First-principles data

[HSE06@PBE] antifluorite Rb2Se (#225), +1.5% biaxial strain in (001), no Poisson relaxation: theoretical E_gap = 2.6 eV
[DFT-PBE] tetragonal PbTiO3 (P4mm) (remark: doubtful: it relaxed to a cell whose proportions differ from the given one's by over 8%): theoretical E_gap = 1.9 eV
[HSE03] TiPdGe (F-43m): theoretical E_gap = 0.8 eV
[HSE06@PBE] zinc-blende ZnS (F-43m), +1.2% biaxial strain in the (001) plane: theoretical E_gap = 3.3 eV; vs expt.: unstrained ZnS (sphalerite, F-43m): band gap = 3.6 eV
[DFT-PBE] MgCdTe2 (P3m1): theoretical E_gap = 1.2 eV
[DFT (LDA)] rutile SnO2 (#136), at 6 GPa: theoretical E_gap = 1.4 eV; vs expt.: SnO2 (tetragonal, P42/mnm) at ambient pressure: band gap = 3.6 eV
[DFT-PBE] wurtzite HgS (P63mc), on the lattice of CdS: theoretical E_gap = 0.0 eV; vs expt.: unstrained HgS (cinnabar (alpha), P3121): band gap = 2.1 eV (direct)
[DFT-PBEsol] wurtzite MgSe: theoretical E_gap = 2.5 eV; vs expt.: MgSe (zincblende, F-43m): band gap = 4.0 eV
[DFT-r2SCAN] LiAsCl6 (#148): theoretical E_gap = 1.6 eV
[DFT-r2SCAN] lithium niobite (LiNbO2): theoretical E_gap = 1.8 eV
[DFT (LDA)] cubic AlSb: theoretical E_gap = 1.2 eV; vs expt.: band gap = 1.6 eV (zincblende, 0 K)
[DFT-PBE] GeSi7 (#115): theoretical E_gap = 0.6 eV
[DFT-PBEsol] Lu (P63/mmc), -1% uniaxial strain along [0001]: theoretical E_gap = 0.0 eV; vs expt.: unstrained Lu (P63/mmc): band gap = 0 eV (a metal, no gap)
[DFT-PBEsol] In3GaAs4 (P-4m2), on the lattice of In3GaP4: theoretical E_gap = 0.3 eV; vs expt.: unstrained In3GaAs4 (alloy, F-43m): band gap = 0.57 eV (13 K, photoluminescence)
[HSE06@PBE] SnSi3 (R3m): theoretical E_gap = 0.7 eV
[DFT-PBE] Ba2SO (#123): theoretical E_gap = 1.5 eV
[GW (G0W0@PBE)] cubic BN, at 4 GPa: theoretical E_gap = 6.1 eV; vs expt.: BN (zincblende, F-43m) at ambient pressure: band gap = 6.4 eV (300 K)
[DFT-PBEsol] alpha-Zr2N2S, (0001) biaxial strain, ε = +1%: theoretical E_gap = 0.5 eV; vs expt.: Zr2N2S (P63/mmc): optical gap = 2.9 eV (film, nanostructure, 99 nm, ellipsometry)
[HSE06@PBE] B2NP (#122), (110) biaxial strain, ε = +1%: theoretical E_gap = 3.3 eV
[DFT (LDA)] face-centered cubic Pb, at 4 GPa: theoretical E_gap = 0.0 eV; vs expt.: Pb (Fm-3m) at ambient pressure: band gap = 0 eV (a metal, no gap)
[LDA (VWN)] Ag2ZnGe (#216), lattice fixed to that of Li2ZnGe: theoretical E_gap = 0.0 eV
[DFT (LDA)] ScGaN2 (#166): theoretical E_gap = 1.3 eV
[DFT-PBE] rock salt BaSe (#225), (001) biaxial strain, ε = -1%: theoretical E_gap = 2.1 eV; vs expt.: unstrained BaSe (Fm-3m): band gap = 3.6 eV
[LAK] MgPbSnSe3 (#156): theoretical E_gap = 0.7 eV